DFT results

chromic anhydride (space group #40) by r²SCAN+U => calculated minimum direct band gap 2.46 eV; vs experiment: band gap = 2.0 eV
vacancy-ordered double perovskite cesium hexaiodoplatinate(IV) by HSE => calculated minimum direct band gap 1.18 eV; vs experiment: band gap = 1.3 eV (powder, experimental gap)
Si: silicon with 2 C and 1 O added, and 1 Si removed, structure 19d19f by r²SCAN => energy change from the start -1.50 eV
Al$_{2}$S$_{2}$Te (space group #9) by r²SCAN+rVV10 => formation enthalpy -0.95 eV atom⁻¹